DFT results

According to PET-OMat-S (machine-learned potential), TiAl3-type Pd3In (under uniaxial strain of +1.5% in the [110] direction) has a cell volume per atom of 16.5 Å³ per atom. At the HSE06 level, sodium ozonide (NaO3) (space group P2_1) (at 20 gigapascals) (remark: doubtful: the cell's symmetry or starting geometry may have kept it from a lower structure) shows a cell volume per atom of 9.2 Å³ per atom. In the lab, NaO3 (Imm2) at ambient pressure shows a volume of 13.33 Å³/atom (diffraction). At the LDA level, MgLaNi2Si2 (space group P-3m1) shows a cell volume per atom of 16.2 Å³ per atom. According to OFR2, CaAu2Se2 (space group P-3m1) has a cell volume per atom of 23.6 Å³ per atom. At the r2SCAN+rVV10 level, SrTa2S5O (space group Cm) (+1% uniaxial strain along [001]) shows a cell volume per atom of 22.0 Å³ per atom. According to HSEsol, MnCo2Sn (space group P4/mmm) (remark: doubtful) has a cell volume per atom of 13.7 Å³ per atom. In the lab, MnCo2Sn (Fm-3m) shows a volume of 13.57 Å³/atom (diffraction). According to LDA, carbon diselenide (CSe2) (space group C2/c) has a cell volume per atom of 26.1 Å³ per atom. According to PBEsol, Pd3Au (space group I4/mmm) (-2.25% biaxial strain in the (100) plane) has a cell volume per atom of 15.0 Å³ per atom.